Simulation summary

Formula  Space group  System  expt.  Functional  Remark  Result
TaGaF3  Pm-3m  on the lattice of VGaF3  -  r²SCAN  -  average nearest-neighbor distance 2.228 angstrom; mean Ta-site bond distance (CN = 6) 2.058 angstrom
Zr4Cu4Si3Ge  Pm  -  -  r²SCAN  -  mean Cu-site bond distance (CN = 4) 2.441 angstrom
PbAu2GeO4  I222  -  -  MACE-MPA-0 (machine-learned potential)  without LO-TO splitting  highest Γ-point phonon frequency 603 cm-1
AcAgTeO6  P312  -  -  GGA-PBEsol  doubtful: a missing or small moment may come from starting with too little spin, or none  mean density of states in a window of roughly ±0.2 eV centred on E_F 0.908 states/eV per atom
Al5InP2As4  P3m1  -  -  PET-OMat-S+D3(BJ) (machine-learned potential)  -  enthalpy of formation -0.4 eV atom⁻¹
TiTaV2C4  C2/m  -  -  OFR2  -  mean density of states in a window of roughly ±0.2 eV centred on E_F 0.457 states/eV per atom
CsRb3Pt2Sb4  Amm2  -  -  HSE  -  calculated direct band gap 1.314 eV
CuMn2O4 (copper manganite)  Fd-3m  parallel spin configuration  -  LDA  -  calculated band gap 0.0 eV
NiSbSe4  C2/m  -  -  HSE  -  mean density of states in a window of roughly ±0.2 eV centred on E_F 0.460 states/eV per atom
Xe (xenon)  Im-3m  P = 2 GPa  -  optB86b-vdW  -  average electron effective mass 0.32 m₀
Ge10SiC  Cm  at 4 GPa  -  GFN1-xTB (tight binding)  -  volume 21 Å3/atom
MoP2 (molybdenum diphosphide)  Pa-3  -  -  r²SCAN  -  mean density of states in a window of roughly ±0.4 eV centred on E_F 0.667 states/eV per atom; spin polarization P close to the Fermi level 49.76 %; maximum site-projected spin moment 1.980 μ_B; energy relative to the Cmc21 phase 653.1 meV atom⁻¹
CrPt5  P4/mmm  -  -  GGA-PBEsol  -  compression modulus 287 GPa
C8H12S4  P-1  P = 0.5 GPa  -  HSE06+D3  -  first-shell S bond distance (max.) 1.609 angstrom; volumetric change -4.935 %
high-temperature hexagonal barium aluminate  -  (0001) in-plane biaxial strain of -2.4%  unstrained BaAl2O4 (P63): band gap = 5.8 eV (approximate)  HSE  -  calculated direct band gap 5.957 eV; strain energy E_s 11.19 meV atom⁻¹; mean biaxial stress (tension positive) -4.993 GPa
Zr5Ta  P-62m  -  -  GGA-PBEsol  -  calculated band gap 0.0 eV
CoWF6  R-3  -  -  CHGNet 0.3.0 (machine-learned potential)  -  compression modulus 31 GPa
BaSrScHfO6  F-43m  -  -  TASK  -  mean density of states in a window of roughly ±0.2 eV centred on E_F 0.668 states/eV per atom
FeCoPtNi  P2/m  -  FeCoPtNi (alloy, Fm-3m): saturation moment per atom = 1.452 μB (50 K, isothermal magnetization)  vdW-DF-C09  -  total magnetic moment per atom 1.4 μB per atom
In2TeSe  Fmmm  -  -  vdW-DF-cx  -  volume 30 Å3/atom
In2BiTe  P4/mmm  -  -  r²SCAN  -  mean density of states in a window of roughly ±0.2 eV centred on E_F 0.358 states/eV per atom; avg. Fermi velocity v_F 9.922 10⁵ m/s
RbCaVI2Cl4  C2  AFM stacking of FM (001) layers  -  WC  doubtful: it includes the strain energy of another functional's geometry  ΔE with respect to the FM-initialized state 0.50 meV per V atom
GdNiIn2  Cmcm  -  -  GGA-PBEsol  -  mean density of states in a window of roughly ±0.2 eV centred on E_F 0.545 states/eV per atom; spin polarization P close to the Fermi level -24.17 %; maximum site-projected spin moment 6.849 μ_B
CoSnAl2  Cmcm  -  -  GGA-PBEsol  -  mean density of states in a window of roughly ±0.2 eV centred on E_F 0.430 states/eV per atom; modulus of rigidity (Hill average) 53.21 GPa; modulus of elasticity (Hill average) 138.2 GPa; Hill-averaged Poisson ratio 0.299; longitudinal wave speed c_L in a polycrystal 5.516 km s⁻¹; aggregate shear-wave velocity V_S 2.956 km s⁻¹